DFT results

CrMnRh4Al2 (space group P4/mmm, tetragonal)
functional: DFT-PBEsol
DOS within ~0.2 eV of EF: 0.555 states/eV per atom
spin polarisation near the Fermi level: 85.46 %
maximum site-projected spin moment: 3.540 Bohr magnetons
E_MAE (easy axis > 0): -0.016 meV per atom
magnetocrystalline anisotropy energy density (positive for an easy axis): -0.187 MJ/m³
orbital moment of the most magnetic element: 0.021 Bohr magnetons

InSbTe2 (space group P4/mmm, tetragonal)
functional: DFT-HSE06
ΔEf: -0.18 eV atom⁻¹

V5Ru4Pt (space group P4/mmm, tetragonal)
functional: DFT-PBEsol
net magnetic moment μ: 0.14 Bohr magnetons per atom

GaAl2B2Sb5 (space group R3m, rhombohedral), R3m atomic arrangement with 40% mixed pairs
functional: DFT-PBEsol
volume: 24.4 Å³/atom

27H-SiC, +0.5% isotropic strain within the (0001) plane
functional: MACE-MPA-0 (machine-learned potential)
volume: 10.7 Å³/atom
lab value: unstrained SiC (R3m): volume 10.36 Å³/atom (diffraction)

Cs2PbTe2 (space group Ibam, orthorhombic)
functional: DFT-PBEsol
volume: 49.0 Å³/atom

Pt3Fe2Ni2 (space group Imm2, orthorhombic), under 15 GPa pressure
functional: DFT-r2SCAN
DOS within ~0.2 eV of EF: 0.747 states/eV per atom
spin polarisation near the Fermi level: -55.99 %
maximum site-projected spin moment: 3.030 Bohr magnetons

NiBi2O6 (space group P42/mnm, tetragonal), AFM, alternating (001) planes
functional: BEEF-vdW
remark: doubtful: it includes the strain energy of another functional's geometry
energy with respect to the ferromagnetically initialized state: 18.58 meV per Ni atom

K2PbI4 (space group Imma, orthorhombic)
functional: DFT (LDA)
calculated bandgap: 0.96 eV

ordered Al0.25Ga0.75SCl (space group Cm, monoclinic)
functional: EV93
remark: doubtful
harmonic average of the effective mass of holes over crystal directions: 2.107 mₑ

H4MnO2F2 (space group C2/m, monoclinic)
functional: r2SCAN+rVV10
average Mn-site bond length (4 nearest neighbors): 2.114 Å

MnGa2 (space group I4/mmm, tetragonal)
functional: PET-OMat-S (machine-learned potential)
stiffness matrix element C11: 115.8 GPa
stiffness matrix element C12: 158.4 GPa
stiffness matrix element C13: 101.4 GPa
stiffness matrix element C33: 174.7 GPa
stiffness matrix element C44: 92.85 GPa